AlAuTe2 in P-3m1 by r²SCAN -> volume 24.5 Å³ per atom
Pd3Mg2O8 in P63mc, constrained to the Mg2Ni3O8 lattice by LDA+U -> computed band gap 0.81 eV
ScGaN2 in R-3m by PET-OMAD-S (machine-learned potential) -> bulk modulus 219 GPa
Bi2RuFeO6 in R3, +2% biaxial strain in the (0001) plane, other dimensions held by GGA-PBEsol (remark: doubtful: the average over energy may be far from the value at the Fermi level itself, and can even change the other way) -> density of states within about 0.2 eV of the Fermi level 0.703 states/eV per atom
MnRu2Sr3O9 in P63mc by PBE+U -> formation energy -2.32 eV per atom
GaAl2N2Sb in P21 by HSE06@PBE -> computed smallest direct gap 1.711 eV
MgGeN2 in P3m1 by HSE -> computed band gap 1.21 eV [experiment: MgGeN2 (Pna21): band gap = 4.28 eV (film, optical transmittance)]
V3Mn3GeSi2 in Ima2 by GGA-PBE -> computed gap between filled and empty bands at the mesh's k-points, which can be wider than the band gap (0 if under 0.1 eV) 0.00 eV
GeS in R3m, -3% equibiaxial strain in (0001) by GGA-PBEsol -> lowest optical phonon at the zone centre (negative if imaginary) 136.4 cm⁻¹
Al2AsSb in R3m, +2.25% shear deformation between [1-100] and [0001] by HSE06@PBE -> computed smallest direct gap 0.950 eV
Ge3Si3N8 in P3, +3% equibiaxial strain in (11-20) by GGA-PBEsol -> volume 12.0 Å³ per atom
Zr2PbSrO6 in P4/mmm, constrained to the SrCaZr2O6 lattice by r²SCAN+rVV10 (remark: doubtful) -> hole mass (harmonic mean over directions) 1.759 m_e